First-principles data

Calculations on Cu3Ti-type Cu3Sn (non-spin-polarized) with DFT (r2SCAN) yield an average volume per atom of 14.0 Å³/atom. Experimentally, Cu3Sn (Pmmn) has a volume of 14.05 Å³/atom (diffraction).
With r2SCAN+rVV10, we obtain for mercury(II) sulfide [Pnma] an average volume per atom of 24.4 Å³/atom. As measured, HgS (F-43m) has a volume of 25.05 Å³/atom (diffraction).
Calculations on Na2LiAl3P4 [P-4m2] with hybrid DFT (HSE06) yield an average volume per atom of 19.3 Å³/atom.
With r2SCAN+U, we obtain for K6Mn7Sb3O18 [P-1] an average volume per atom of 14.2 Å³/atom.
Calculations on NaCuFeF6 [C2/c] with DFT (PBE) yield an average volume per atom of 12.7 Å³/atom.
Calculations on Sc2RuHg3 [P4/mmm] with DFT (r2SCAN) yield an average volume per atom of 20.4 Å³/atom.
With r2SCAN+rVV10, we obtain for K6Si2O7 [P21/c] an average volume per atom of 16.2 Å³/atom. As measured, it has a volume of 17.05 Å³/atom (diffraction).
With r2SCAN+U, we obtain for Mg2FeWO6 [P1] an average volume per atom of 10.8 Å³/atom.
Calculations on CeRuAl [P-62m] with DFT (r2SCAN) yield an average volume per atom of 19.1 Å³/atom.
Calculations on Cs2OsO2Cl4 [C2/m] with DFT (PBE) yield an average volume per atom of 31.1 Å³/atom.
With HSEsol, we obtain for Cu2SiH2S4 [Fmm2] an average volume per atom of 16.0 Å³/atom.
Calculations on YCo4P3 [P4/mmm] with DFT (PBE) yield an average volume per atom of 12.9 Å³/atom.
With DFT (r2SCAN), we obtain for FeNi4P [Pmn21] an average volume per atom of 10.8 Å³/atom.
Calculations on Sc2Ir5BeB2 [P4/mbm] with DFT (r2SCAN) yield an average volume per atom of 12.7 Å³/atom.
With r2SCAN+rVV10, we obtain for RbKO [Pnma] an average volume per atom of 20.7 Å³/atom.
With r2SCAN+rVV10, we obtain for calcium thioaluminate [Pc] an average volume per atom of 23.3 Å³/atom.